Computed values

SrCu6F8 in R-3, biaxially strained by +2.25% in the (0001) plane, cell otherwise fixed
functional: PBEsol
energy relative to the unstrained structure: 4.525 meV atom⁻¹
average in-plane stress (tensile positive): 3.174 GPa

GaSbSe2Te in P3m1
functional: LDA
atomic volume: 25 Å³ per atom

MgCdSn2O4 in Cmmm
functional: PBEsol
computed bandgap energy: 0.0 eV

1T-PtSe2 in P-3m1, +5.4% [1-100]/[11-20] shear strain
functional: HSE06+D3(BJ)
computed bandgap energy: 0.0 eV
measured: PtSe2 (1T, P-3m1): band gap = 0.62 eV (film, bilayer, scanning tunneling spectroscopy)

CoNiAs in P4/nmm
functional: TPSS
average DOS within approximately ±0.2 eV of the Fermi level: 0.318 states/eV per atom

T′-type La3Ni2O6
functional: r2SCAN
atomic volume: 14 Å³ per atom
measured: volume = 13.83 Å³/atom (298 K, diffraction)

Hf3Rh2PdAl3 in P-62m, ε_biax = -3% in the (0001) plane
functional: LAK
average DOS within approximately ±0.2 eV of the Fermi level: 0.454 states/eV per atom

C2H8CdN2O4Te2 in P21/c, P = 8 GPa
functional: LDA
computed bandgap energy: 1.9 eV

MgCu5S5Se in P3m1, ε_biax = +1.5% in the (0001) plane
functional: PBEsol
atomic volume: 18 Å³ per atom

CsHgZnSe2 in Cmme
functional: PBEsol
remark: without LO-TO splitting
top zone-centre optical mode: 213 1/cm

rock-salt YSe in Fm-3m, +1.6% uniaxial strain along [001]
functional: r2SCAN
D_calc: 5.762 g/cm3
⟨dNN⟩: 2.875 angstrom
shortest Y nearest-neighbour distance: 2.875 angstrom
d_max from Y to its first coordination shell: 2.926 angstrom
average Poisson strain: -0.171 %

Cs2PdF3Br in Amm2
functional: PET-MAD-S 1.6 (machine-learned potential)
formation energy per atom: -2.2 eV per atom